First-principles data

AuPt [Pm] by DFT-PBE → ρ 19.48 g/cm^3, cohesive energy (E_coh) 4.25 eV atom⁻¹, electronic density of states at the Fermi level N(EF) 0.76 per eV per atom
Al3NiReLi(001) surface [P4mm] by r2SCAN+rVV10 → surface energy 1.08 J m-2
HfO2: monoclinic HfO2 with 2 C and 2 F added, and 2 O removed, structure 428e33 by PBEsol → energy difference ΔE with respect to the starting configuration -0.56 eV
MgZnO2 [R-3m] by r2SCAN+rVV10 → calculated energy band gap 3.40 eV; vs measured: Mg0.5Zn0.5O (alloy): band gap = 4.5 eV (film, metastable solid solution)
WK3P3 [Cmc21] by r2SCAN+rVV10 → net magnetic moment μ 0.00 μB per atom
InCs3I4 [R3m] by r2SCAN+rVV10 → E_f -1.46 eV atom⁻¹
Zn3LaP3 [P63/mmc] by DFT-HSE06 → calculated energy band gap 0.61 eV; vs measured: band gap = 0.4 eV (hexagonal ScAl3C3-type, powder, UV-Vis diffuse reflectance)
AgLaSi [P63/mmc] by DFT-r2SCAN → net magnetic moment μ 0.00 μB per atom